Calculated properties

| crystal | symmetry | system | functional | remark | result | observed |
|---|---|---|---|---|---|---|
| orthorhombic Ni<sub>4</sub>Ru<sub>3</sub>Al | Pmmm | biaxial ε<sub>∥</sub> = -0.75%, (001) plane | PET-OMAD-S (machine-learned potential) | - | V/N 11.8 Å3/atom | - |
| CuCo5 | Cmmm | - | HISS | - | N(E) within ~0.2 eV of E<sub>F</sub> 0.264 states/eV per atom; spin polarization P close to the Fermi level -27.06 %; largest local magnetic moment (spin contribution) 2.308 μ_B | - |
| Y2AsSb | P3m1 | at 1.5 GPa | r²SCAN | - | ΔV/V -2.039 % | - |
| orthorhombic CSi<sub>4</sub> | Imm2 | - | GGA-PBEsol | - | N(E) within ~0.2 eV of E<sub>F</sub> 0.090 states/eV per atom; VRH shear modulus G 72.45 GPa; E<sub>Hill</sub> 178.1 GPa; Voigt-Reuss-Hill Poisson ratio ν<sub>VRH</sub> 0.229; empirical-model Hv 10.94 GPa; isotropic aggregate V<sub>P</sub> 8.763 km/s | - |
| rhombohedral Sn<sub>3</sub>Te<sub>4</sub> | R-3m | biaxial ε<sub>∥</sub> = -0.75%, (0001) plane | r2SCAN+rVV10 | - | ε<sub>⊥</sub> (normal to the (0001) plane) 0.759 % | - |
| GaAlBAs2P | P1 | P1 order with 50% unlike pairs | PET-OMat-S+D3(BJ) (machine-learned potential) | - | ΔE<sub>f</sub> -0.14 eV per atom | - |
| trigonal Ga<sub>2</sub>Al<sub>4</sub>AsSb<sub>5</sub> | P3m1 | - | r²SCAN | - | a-axis lattice constant 4.306 Å; cell parameter along the c axis 21.05 Å; volumetric mass density 4.573 g/cm3; nearest-neighbor distance averaged over all atoms 2.613 Å | - |
| trigonal CrRu<sub>2</sub>MoN<sub>4</sub> | P-3m1 | - | SevenNet-0 (machine-learned potential) | - | ΔE<sub>f</sub> 0.16 eV per atom | - |
| orthorhombic Ca<sub>4</sub>ZnTe<sub>4</sub>S | Immm | - | r²SCAN | - | m<sub>e</sub>* 1.16 m_e | - |
| 4H-zinc sulphide | P6<sub>3</sub>mc | under +1.8% shear between [0001] and [1-100] | r²SCAN | - | directionally averaged hole effective mass (harmonic mean) 0.441 m_e; strain energy per atom 0.616 meV per atom; stress in shear 0.561 GPa | unstrained ZnS (wurtzite, P63mc): hole mass = 0.6 m_e |
| Ga2InP2As | Pmm2 | - | AM05 | doubtful: it includes the strain energy of another functional's geometry | ΔE<sub>f</sub> -0.30 eV per atom | - |
| tetragonal Co<sub>7</sub>Ru | I4/mmm | - | GGA-PBEsol | doubtful: it relaxed to a cell whose proportions differ from the given one's by over 8% | ΔE<sub>f</sub> 0.20 eV per atom | - |
| triclinic Sr<sub>2</sub>Se<sub>3</sub> | P-1 | - | r2SCAN+D3(BJ) | doubtful | directionally averaged hole effective mass (harmonic mean) 0.874 m_e | - |
| tetragonal Ir<sub>2</sub>Al<sub>3</sub> | I4/mmm | - | r²SCAN | doubtful: two programs disagree under PBEsol | cell parameter along the c axis 13.92 Å | - |
| monoclinic C<sub>6</sub>H<sub>4</sub>BrNO | P2<sub>1</sub> | - | r2SCAN+D3(BJ) | - | lowest optical-branch frequency at the BZ center (negative for an imaginary mode) 31.44 1/cm | - |
| Ca2Ge4Se3S3 | P2/m | - | r²SCAN | doubtful | mean high-frequency relative permittivity 12.72; isotropically averaged refractive index n(λ → ∞) 3.567 | - |
| orthorhombic Pb<sub>2</sub>HgSe<sub>3</sub> | Immm | - | BLYP | - | N(E) within ~0.2 eV of E<sub>F</sub> 0.155 states/eV per atom | - |
| cubic MnCo<sub>2</sub>Ge | Fm-3m | biaxial ε<sub>∥</sub> = -0.8%, (001) plane | GGA-PBEsol | - | R(589 nm) 58.68 %; real part of the complex refractive index at 589 nm 4.699; k (589 nm) 3.607; real part of the complex refractive index at 193 nm 1.900; k (193 nm) 1.755 | - |
| Ti3Ni3PtP4 | Cm | - | GGA-PBEsol | - | directionally averaged hole effective mass (harmonic mean) 1.272 m_e | - |
| Ag6Si2O7 | C2/m | - | MACE-MPA-0 (machine-learned potential) | - | ΔE<sub>f</sub> -1.26 eV per atom | - |
| orthorhombic Y<sub>2</sub>Sn<sub>3</sub> | Cmcm | - | PET-OMat-S (machine-learned potential) | - | V/N 28.6 Å3/atom | - |
| monoclinic hexaiodobenzene | P2<sub>1</sub>/c | - | rVV10 | - | V/N 25.0 Å3/atom | volume = 25.07 Å³/atom (100 K, diffraction) |
| cubic WMg<sub>6</sub> | Fm-3m | - | PET-OMAD-S (machine-learned potential) | - | incompressibility 55 GPa | - |
| hexagonal MoReTe<sub>4</sub> | P-6m2 | - | r2SCAN+rVV10 | - | N(E) within ~0.2 eV of E<sub>F</sub> 0.558 states/eV per atom | - |
| trigonal BaOsFeO<sub>6</sub> | P-31m | - | MS-B86bl | - | magnetization M 0.31 μ_B/atom | - |
| triclinic P<sub>4</sub>SeO<sub>7</sub> | P-1 | pressure: 8 GPa | HSE06+D3(BJ) | - | theoretical min. direct gap 3.886 eV | - |
| Pt3AgCu4In4 | P3m1 | - | SG4 | - | V/N 15.8 Å3/atom | - |
| tetragonal Ti<sub>2</sub>CoAl<sub>5</sub> | P4/mmm | - | GGA-PBEsol | - | a-axis lattice constant 5.514 Å; cell parameter along the c axis 3.824 Å; volumetric mass density 4.136 g/cm3; nearest-neighbor distance averaged over all atoms 2.668 Å; distance from aluminum to the closest atom in its first coordination shell 2.616 Å; longest Al bond length in the first coordination shell 2.898 Å | - |
| monoclinic HfZrI<sub>4</sub>Cl<sub>2</sub> | C2 | biaxial ε<sub>∥</sub> = -1%, (001) plane | LDA | - | strain energy per atom 0.835 meV per atom; direction-averaged in-plane stress σ<sub>ip</sub> (positive for tension) -0.302 GPa | - |
| cubic Hf3N4 | I-43d | -2.4% uniaxial strain along [111] | HSE | - | theoretical min. direct gap 1.954 eV; directionally averaged hole effective mass (harmonic mean) 0.524 m_e; strain energy per atom 6.438 meV per atom; σ (uniaxial, tension positive) -8.117 GPa | unstrained Hf3N4 (cubic (c-Hf3N4), I-43d): band gap = 1.8 eV |
| MgCdS2 | P-4m2 | - | GGA-PBEsol | - | incompressibility 60 GPa | - |
| C3H6N8O | P21/c | at 1 GPa | PET-OMat-S+D3(BJ) (machine-learned potential) | without LO-TO splitting | highest phonon wavenumber at q = 0 (without LO–TO splitting) 3296 1/cm | - |